Simulation summary

MoAlSi [P3₂12], substitutional Sn impurity at the Al site, 1-in-9 replacement by DFT (PBEsol) => near-Fermi-level density of states (DOS, window half-width ≈ 0.4 eV) 0.458 states/eV per atom
(101̄1)-oriented rubidium oxide surface [R3̄m], 10.9 Å thick film by DFT (PBE) => average nearest-neighbor distance ⟨d_NN⟩ 2.719 Å, distance between the top and bottom atomic planes of the slab 9.526 Å, minimum interatomic distance 2.669 Å
ordered In₀.₈Ga₀.₂As [Imm2] by r2SCAN meta-GGA => unit-cell parameter a 4.256 Å, lattice parameter b 21.30 Å, length of lattice vector c 6.019 Å
half-Heusler YNiBi by HSE06 hybrid DFT => calculated bandgap energy 0.32 eV
(010)-oriented BGaAlP₃ surface [Imm2], 7.2 Å thick film by HSE06@PBE => ionization energy 5.43 eV
SnSb₂Te₄ [R3̄m] by TPSS => m_h* (harmonic average over directions) 0.139 m₀
CsCl-type TlI [Pm-3m], neutral I interstitial, 32-atom cell by B3LYP (remark: doubtful: the k-mesh, or the interpolation on it, may be too coarse) => calculated largest eigenvalue gap in the neighborhood of the Fermi level 0.943 eV, calculated energy gap between occupied and unoccupied states 0.943 eV; vs experiment: undoped TlI (Cmcm): band gap 2.87 eV (single crystal, 2 K, polarised reflectance)
zinc diarsenide [I4₁22] by DFT (PBEsol) => highest phonon frequency at q = 0 for the cell used in the calculation 257.7 cm⁻¹
Lu2TaNbO8 [P2], N substituting for O (site 1 of 4), 1 in 16 by MACE-MPA-0 (machine-learned potential) => substitution energy 4.48 eV
yttrium niobate [P2/c], substitutional Mo impurity at the Nb site, 1-in-4 replacement by r2SCAN meta-GGA => substitution energy 3.30 eV
WSiC2 [R3m], neutral Si vacancy, 28-atom cell by DFT (PBEsol) => near-Fermi-level density of states (DOS, window half-width ≈ 0.4 eV) 0.377 states/eV per atom
(010)-oriented ordered YSc₀.₅Ga₀.₅N₂ surface [Cm], 6.5 Å thick film by PW91 => E_vac − E_CBM 1.54 eV
(010)-oriented ordered Sc₀.₇₅In₀.₂₅N surface [C2/m], 6.4 Å thick film by DFT (PBEsol) => average nearest-neighbor distance ⟨d_NN⟩ 2.076 Å, distance between the top and bottom atomic planes of the slab 4.768 Å, minimum interatomic distance 2.029 Å
InSbTe₃ [C2/m] by PBE+D3(BJ) => unit-cell parameter a 19.89 Å, lattice parameter b 4.287 Å, length of lattice vector c 7.298 Å, volumetric mass density 6.674 g/cm³, average nearest-neighbor distance ⟨d_NN⟩ 2.975 Å, angle between the a and c axes of the conventional cell 97.90 °
ordered Zr₅Al₀.₅Ga₀.₅Sn₃ [P3̄1m], substitutional Hf impurity at the Zr site (site 2 of 3), 5% Hf-doped by r2SCAN meta-GGA => unit-cell parameter a 8.702 Å, length of lattice vector c 5.885 Å, average distance from the impurity site to the 8 nearest atoms 3.030 Å, per-atom volume change ΔV/V_0 -0.220 %
MgCd₂Pr [Fm3̄m] by DFT (PBE) => elastic Debye temperature θ_D 214.0 K
scandium oxysulfide [P6₃/mmc] by rSCAN => calculated largest eigenvalue gap in the neighborhood of the Fermi level 2.373 eV, calculated energy gap between occupied and unoccupied states 2.373 eV
(110)-oriented NiCuO₄ surface [Imma], 4.0 Å thick film by r2SCAN meta-GGA => calculated bandgap energy 0.00 eV
ordered Hg₀.₇₅Zn₀.₂₅S [Amm2] by SevenNet-l3i5 (machine-learned potential) => formation enthalpy -0.29 eV atom⁻¹
CdZnO2 [Pmn21], (010) surface, 6.1 Å film by r2SCAN meta-GGA => surface formation energy 2.29 J m-2
PdTaNbSe₆ [Cm], two-dimensional crystal, 1-layer by r2SCAN meta-GGA => vacuum work function 5.26 eV
monoclinic hafnium oxide by HSE06@PBE => calculated bandgap energy 5.83 eV; vs experiment: band gap 5.7 eV (monoclinic)
(112̄0)-oriented LiNiOS surface [P3m1], 4.5 Å thick film by DFT (PBEsol) => surface formation energy 0.90 J m-2
zinc zirconate [R3c], substitutional Al impurity at the Zn site, 1-in-8 replacement by DFT (PBEsol) (remark: doubtful) => substitution energy -1.52 eV